Computed values

Q: What does MACE-MPA-0 (machine-learned potential) give for Zn3Co [I4/mmm]?
A: The volume is 13.0 Å^3/atom.

Task: estimate the PBEsol result for LaFeGe [P4/nmm].
Answer: average DOS within approximately ±0.4 eV of the Fermi level 0.941 states/eV per atom, Hill-averaged shear modulus GH 36.58 GPa, polycrystalline Young's modulus (Hill) 94.07 GPa, second-order elastic constant C11 164.2 GPa, second-order elastic constant C12 69.43 GPa and second-order elastic constant C13 39.07 GPa

Q: What does HSE06 give for CsAuSeS [Pmc21] (m/n superlattice, m = 2, n = 2)?
A: The volume is 31.7 Å^3/atom.

Q: What does PBEsol give for Mn4Fe2Pb3Ge3 [Pmmm] (m/n superlattice, m = 1, n = 1)?
A: The volume is 16.7 Å^3/atom.

Task: estimate the r²SCAN result for CrRu2Ga2 [I4/mmm].
Answer: net magnetization 0.41 μ_B/atom

Q: What does r²SCAN give for NaInAs [C2/m]?
A: The volume is 26.9 Å^3/atom.

Q: What does PBEsol give for IrRuO4 [P21/c] (m/n superlattice, m = 1, n = 1)?
A: The volume is 9.5 Å^3/atom.

Task: estimate the r²SCAN result for AlGaN2 [P3m1] (m/n superlattice, m = 1, n = 1) (remark: doubtful: two programs disagree under PBEsol).
Answer: orientationally averaged effective hole mass (harmonic average) 0.695 m_0

Task: estimate the HSE06 result for RhIn2 [Fm-3m] (remark: doubtful: it includes the strain energy of another functional's geometry).
Answer: enthalpy of formation -0.46 eV atom⁻¹

Task: estimate the mTASK result for tungsten disulfide [R-3m].
Answer: average DOS within approximately ±0.4 eV of the Fermi level 0.346 states/eV per atom

Q: What does PBEsol give for 4H-ZnS [P63mc]?
A: The volume is 19.2 Å^3/atom.
In the lab, it shows a volume of 19.81 Å³/atom (4-layer polytype, diffraction).

Task: estimate the r2SCAN+D3(BJ) result for a two-dimensional (2D) nanosheet of CaMgSbI (bilayer, 180° twist, I on top of I).
Answer: calculated Eg^dir 2.638 eV

Q: What does r²SCAN give for InSn [P-3m1] (m/n superlattice, m = 4, n = 4) (remark: doubtful: the k-mesh, or the interpolation on it, may be too coarse)?
A: The nearest-neighbor distance averaged over all atoms is 3.337 Å, the cell length a is 3.353 Å and the unit-cell edge length c is 21.92 Å.

Q: What does r²SCAN give for Ti2Rh [I4/mmm]?
A: The enthalpy of formation is -0.68 eV atom⁻¹.

Q: What does TM give for Ge2BiAsSe2 [Cm] (m/n superlattice, m = 1, n = 1)?
A: The average DOS within approximately ±0.4 eV of the Fermi level is 0.113 states/eV per atom.

Task: estimate the r2SCAN+rVV10 result for HfNbSe2Te2 [P3m1].
Answer: volume 26.2 Å^3/atom